We ran GGA-PBEsol on BeZn4SSe4 (space group R3m, No. 160) (keeping the BeCd4SSe4 lattice) (remark: doubtful) and found that its static dielectric constant is 13.6. We ran GGA-PBEsol on Sn2HfGeN4 (space group Cm, No. 8) (+2% axial strain in the [010] direction) and found that its static dielectric constant is 22.6. We ran GGA-PBEsol on CaV2O6 (space group C2/m) and found that its static dielectric constant is 11.1. When CaV2O6 (C2/m) is measured, the static permittivity is 10.2 (powder, microwave dielectric measurement). When 33R-SiC (space group R3m) is calculated with GGA-PBEsol, the static dielectric constant is 10.6. Experiment gives SiC (phase not stated) a static permittivity of 10 (300 K). When Li2AcBS4 (space group I-42m, No. 121) is calculated with r²SCAN, the static dielectric constant is 10.8. We ran GGA-PBEsol on HgPbF6 (space group R-3) (remark: doubtful) and found that its static dielectric constant is 8.6. We ran r²SCAN+D3(BJ)-ATM on KLiTl2O2 (space group Cm) and found that its static dielectric constant is 9.9. We ran r²SCAN on RbKPo (space group I-4m2, No. 119) and found that its static dielectric constant is 5.9. We ran r²SCAN+D3(BJ)-ATM on YAgSSe (space group P2_1, No. 4) and found that its static dielectric constant is 16.6. When NaSr2LiCl6 (space group R3, No. 146) is calculated with r²SCAN, the static dielectric constant is 6.9. We ran GGA-PBEsol on HfZr2GeO8 (space group I-42m) and found that its static dielectric constant is 23.5. We ran GGA-PBEsol on Mg3Zn3S2Te4 (space group P1, No. 1) (remark: doubtful) and found that its static dielectric constant is 9.7.